DFT results

When Be (P63/mmc) at ambient pressure is measured, the volume is 8.11 Å³/atom (diffraction). Be (P63/mmc) (at 10 GPa) was studied in DFT-r2SCAN, where its volume equals 7.4 A^3/atom.

Within DFT-r2SCAN, In2ScN3 (P-3m1) is found to have a volume of 12.3 A^3/atom.

Experiment gives unstrained AlN (P63mc) a volume of 10.43 Å³/atom (diffraction). wurtzite aluminum nitride (+2% biaxial strain in the (0001) plane) was studied in r2SCAN+rVV10, where its volume equals 10.6 A^3/atom.

In the lab, ZrN (Fm-3m) shows a volume of 11.99 Å³/atom (diffraction). rock-salt zirconium nitride was studied in DFT-r2SCAN, where its volume equals 12.1 A^3/atom.